Calculated properties

tetragonal CdSnO₂ (P4mm); rev-vdW-DF2; formation energy per atom: -1.12 eV/atom
cubic tantalum carbide; PBEsol (remark: without LO-TO splitting); highest optical phonon frequency at Γ: 561 cm⁻¹
hexagonal tin carbide (P6₃mc), at 16 GPa; PBEsol; V/N: 14.5 Å³/atom
monoclinic Zr₃Ge₃N₈ (C2), -1% biaxial strain in the (100) plane; r2SCAN; V/N: 12.7 Å³/atom
trigonal WMoS₃Se (P3m1), -0.8% biaxial strain in the (0001) plane; LDA; V/N: 17.3 Å³/atom
orthorhombic VZr₂NbSi₄ (Pmmm); PET-MAD-S 1.6 (machine-learned potential); V/N: 16.3 Å³/atom
rhombohedral Fe₂Co₄InAl (R3̄m), +2.4% biaxial strain in the (0001) plane; PBEsol (remark: doubtful); electronic density of states near the Fermi level (within about 0.2 eV): 0.297 states/eV per atom; spin polarisation near the Fermi level: 44.94 %
orthorhombic SrTiNi₂Zn (Amm2); rSCAN (remark: doubtful: it includes the strain energy of another functional's geometry); formation energy per atom: 0.02 eV/atom
orthorhombic GeSi₃ (Pmc2₁); Tersoff (force field) (remark: without LO-TO splitting); highest optical phonon frequency at Γ: 523 cm⁻¹ [experimental value: Si0.75Ge0.25 (diamond-type random alloy, Fd-3m): highest zone-centre phonon = 502 cm⁻¹ (film, 300 K, Raman scattering)]
trigonal Mg₂ZnO₃ (P3̄m1), -1.5% uniaxial strain along [0001], other dimensions held; PET-OMat-S (machine-learned potential); strain energy per atom: 2.194 meV/atom; applied uniaxial stress (σ > 0 for tension): -4.779 GPa
TiSn3S4Te4 (C2/m), +1.8% shear strain between [100] and [010]; LAK; electronic density of states near the Fermi level (within about 0.4 eV): 0.317 states/eV per atom
palladium, at 6 GPa; PBE; electronic density of states near the Fermi level (within about 0.2 eV): 2.187 states/eV per atom; mean Fermi velocity ⟨vF⟩: 2.875 10⁵ m/s
gamma-Ca2SiO4 (Pnma), +2.4% biaxial strain in the (010) plane; PBEsol; theoretical electronic band gap: 4.10 eV
monoclinic TaNbBi₂ (Cm); PW91 (remark: doubtful: it includes the strain energy of another functional's geometry); formation energy per atom: 0.44 eV/atom
AlB2-type lutetium disilicide, +1% biaxial strain in the (0001) plane; PBE; lowest optical phonon frequency at Γ (imaginary shown as negative): 147.0 cm⁻¹
trigonal Sn₃C₉Si₄ (P3m1); PBEsol; calculated density: 5.144 g/cm^3; mean distance to the closest neighbouring atom: 1.851 angstrom; a: 2.800 angstrom; c-axis length: 27.42 angstrom; average C-site bond length (4 nearest neighbors): 1.858 angstrom
VNiSi (F-43m), on the lattice of TaNiSi; PBE; electronic density of states near the Fermi level (within about 0.2 eV): 1.406 states/eV per atom; mean Fermi velocity ⟨vF⟩: 1.121 10⁵ m/s; spin polarisation near the Fermi level: 91.62 %; GH: 56.88 GPa; Young's modulus (Voigt–Reuss–Hill average): 144.1 GPa; elastic stiffness constant C11: 157.2 GPa
GdPt3Si (P4/nmm); PBE+U; a: 4.010 angstrom; c-axis length: 11.74 angstrom
rocksalt silver chloride (Fm3̄m); r2SCAN (remark: without LO-TO splitting); highest optical phonon frequency at Γ: 115 cm⁻¹ [experimental value: highest zone-centre phonon = 105 cm⁻¹ (290 K, far-infrared reflection)]
Si4C (C2/m), at 6 GPa; GFN1-xTB (tight binding); V/N: 16.7 Å³/atom
CuAu-ordered InGaP₂ (P4̄m2), +1.5% biaxial strain in the (001) plane; PBE; lowest optical phonon frequency at Γ (imaginary shown as negative): 81.67 cm⁻¹
rhombohedral Ga₆AlP₃As₄ (R3m); PBEsol; V/N: 21.6 Å³/atom
Cd3MnAs2I2 (P3m1); PBEsol (remark: doubtful); electronic density of states near the Fermi level (within about 0.2 eV): 0.132 states/eV per atom; spin polarisation near the Fermi level: -45.03 %
TiCrC (R3m); PBE; calculated density: 5.428 g/cm^3; mean distance to the closest neighbouring atom: 2.009 angstrom; a: 2.985 angstrom; c-axis length: 13.30 angstrom; average Cr-site bond length (3 nearest neighbors): 1.952 angstrom
trigonal Zn₂SSe (P3m1), -1% biaxial strain in the (0001) plane; PBEsol; strain perpendicular to the (0001) plane: 0.654 %
trigonal ScGaSb₂ (P3m1); RPBE (remark: doubtful: it includes the strain energy of another functional's geometry); formation energy per atom: -0.29 eV/atom
cubic InWO₃ (Pm3̄m), +0.75% uniaxial strain along [001]; PET-OMat-S (machine-learned potential); V/N: 13.5 Å³/atom
1T-PtSe2 (P-3m1), at 1 GPa; PBE; electronic density of states near the Fermi level (within about 0.2 eV): 0.244 states/eV per atom
trigonal TaWSe₃Te (P3m1); PBE+D3(BJ); formation energy per atom: -0.51 eV/atom
Sn2S3Se (Imm2), +1.2% uniaxial strain along [100]; vdW-DF; theoretical electronic band gap: 0.87 eV
hexagonal cadmium telluride (P6₃mc), +1% uniaxial strain along [1-100]; PBEsol; V/N: 34.0 Å³/atom [experimental value: unstrained CdTe (F-43m): volume = 34.01 Å³/atom (diffraction)]
Mg3SSe2 (P3m1); GW (G₀W₀@PBE); theoretical electronic band gap: 4.23 eV